Simulation summary

Q: What does BLYP give for triclinic CaLa₃Pt₂Si₂ (No. 1)?
A: The density of states within about 0.4 eV of the Fermi energy is 0.777 states/eV per atom.

Task: estimate the HSE12 result for monoclinic C₁₈Br₂F₁₀N₂S₂ (No. 14) (under 4 GPa).
Answer: computed band gap 3.0 eV

Task: estimate the rVV10 result for C2N2Se (Cmce).
Answer: V/N 20 Å^3/atom
Measurements on C2N2Se (Pbca) find a volume of 20.38 Å³/atom (diffraction).

Q: What does PBEsol give for Ta2Ni3 (P4/nmm) (+1% biaxial strain in the (001) plane)?
A: The density of states within about 0.2 eV of the Fermi energy is 0.500 states/eV per atom, the total energy per atom referenced to zero strain is 2.947 meV/atom and the mean in-plane stress (negative in compression) is 3.624 GPa.

Q: What does HSE06+D3(BJ) give for Ca2CrO3Br (P4/nmm) (remark: not the ground state)?
A: The electron band mass is 1.84 m_e.

Task: estimate the HSE06 result for orthorhombic TaWIr₃Co₃ (No. 38).
Answer: magnetic moment per atom 0.4 μB/atom

Task: estimate the MACE-MPA-0 (machine-learned potential) result for tetragonal CrRhPtPd (No. 99) (biaxial ε_∥ = +3%, (100) plane).
Answer: V/N 15 Å^3/atom

Q: What does PBEsol give for rhombohedral ordered Mg₀.₂Hg₀.₈S₀.₆Te₀.₄ (No. 160)?
A: The V/N is 29 Å^3/atom.

Q: What does LDA give for hexagonal ZrMn₆GaPb₅ (No. 187) (remark: not the ground state)?
A: The magnetic moment per atom is 1.1 μB/atom.

Task: estimate the PBEsol result for rhombohedral Sc₂FeCo₃ (No. 166) (biaxial ε_∥ = -0.8%, (0001) plane) (remark: doubtful).
Answer: unit cell dimension c 11.47 angstrom and strain along the (0001) plane normal 0.518 %

Q: What does PBEsol give for Rb2PbCd2Se4 (C2/m)?
A: The computed band gap is 1.2 eV.

Task: estimate the SCAN result for trigonal BaAl₂V₂O₈ (No. 147).
Answer: maximum local spin moment 0.981 μB